First-principles data

## LaCu4P3 (space group P4/nmm)
r2SCAN results
states at the Fermi level per eV per atom of its element (La 5d): 0.19
states at the Fermi level per eV per atom of its element (La 4f): 0.075
states at the Fermi level per eV per atom of its element (Cu 3d): 0.064
states at the Fermi level per eV per atom of its element (P 3p): 0.15

## Fe4O3F5 (space group Pc)
r2SCAN+U results
nearest neighbours (Fe–O): 1.82 Å
nearest neighbours (Fe–F): 2.01 Å

## Co2MnGe (space group P4/mmm)
r2SCAN results
states at the Fermi level: 0.32 per eV per atom

## K2Cu2ThS4 (space group C2/m)
r2SCAN results
bulk modulus: 41 GPa

## FeIr5Al4 (space group P4/mmm)
r2SCAN results
site moments (Fe): 3.40 μB

## Pd5B (space group P21/c)
r2SCAN results
shear modulus: 43.7 GPa
Young's modulus: 121 GPa
Poisson ratio: 0.38
density: 10.9 g/cm³
hydrostatic bulk modulus: 173 GPa
universal anisotropy index: 0.07

## TlNpO2(CO3) (space group P63/mmc)
r2SCAN shifted to the HSE06 gap results
refractive index at 589 nm (across c): 1.80
refractive index at 589 nm (along c): 1.94

## Sc3MnGa2 (space group Cmmm)
r2SCAN results
mean spins with what they induce (Mn): 2.94 μB

## SrZnOSe (space group Cmc21)
r2SCAN results
shear modulus: 29.6 GPa
Young's modulus: 76.6 GPa
Poisson ratio: 0.29
density: 4.90 g/cm³
hydrostatic bulk modulus: 61.4 GPa
universal anisotropy index: 0.90

## C9H23N3Si (space group P-1)
r2SCAN+rVV10 results
electron mass (at 12° from [10−1]): 0.88 m_e
electron mass (at 15° from [101]): 1.2 m_e
electron mass (at 15° from the normal to the ac plane): 1.5 m_e

## SrCaGa (space group Pnma)
r2SCAN results
quadrupole coupling size (Ca): 0.795 MHz
highest NQR line (Ca): 0.165 MHz
field gradient Vzz (Ga): 1.93 ×10²¹ V/m²
field gradient's asymmetry (Ga): 0.53
quadrupole coupling size (Ga): 7.97 MHz
highest NQR line (Ga): 4.17 MHz

## LiAgV2O4F4 (space group P2/c)
HSE06 results
computed least direct gap: 3.18 eV
computed band gap with spin-orbit coupling: 3.13 eV

## MgNiRhAl (space group F-43m)
r2SCAN results
colour CIELAB (L*): 78
colour CIELAB (a*): 2
colour CIELAB (b*): 6
colour CIELAB (C*): 6

## W3Se4S2 (space group P-6m2)
r2SCAN+rVV10 results
computed least direct gap slope with log volume: -1.36 eV
hydrostatic bulk modulus: 35.9 GPa

## CsLiI2 (space group Cmc21)
r2SCAN+rVV10 results
computed band gap: 4.57 eV

## USe2I2 (space group P-1)
r2SCAN+rVV10 results
sizes of spin moments (with spin-orbit coupling, U): 1.91 μB

## Y4Ni3Cu (space group Pmm2)
r2SCAN results
mean Bader basin volume (Y): 17.1 Å³
mean Bader basin volume (Ni): 23.7 Å³
mean Bader basin volume (Cu): 23.6 Å³

## Gd4ReBr4 (space group P4/ncc)
r2SCAN+rVV10 results
formation energy: -1.35 eV per atom

## NiCu2Al3 (space group P4/mmm)
r2SCAN results
interband ε2 (3 eV): 13
interband ε2 (5 eV): 8.6

## Ta8Mo (space group I4/mmm)
r2SCAN results
colour CIELAB (L*): 72
colour CIELAB (a*): 3
colour CIELAB (b*): -2
colour CIELAB (C*): 3

## C19H17NO3 (space group P-1)
r2SCAN with spin–orbit coupling results
valence spin splitting: 0.00 meV
valence spin splitting coefficient α: 0.00 eV Å
conduction spin splitting: 0.00 meV
conduction spin splitting coefficient α: 0.00 eV Å

## Sr2MgRh4Sb3 (space group P-4m2), 121Sb Mössbauer spectrum
r2SCAN results
mean isomer shift against InSb: 1.94 mm/s

## Ga2TiF6 (space group C2/m)
r2SCAN+U+rVV10 results
mean electron effective mass: 17.00 electron masses

## PtC4O2N2H10Cl2 (space group P-1)
r2SCAN+rVV10 results
volume: 10.3 Å³ per atom
experimental value: volume 10.93 Å³/atom (100 K, diffraction)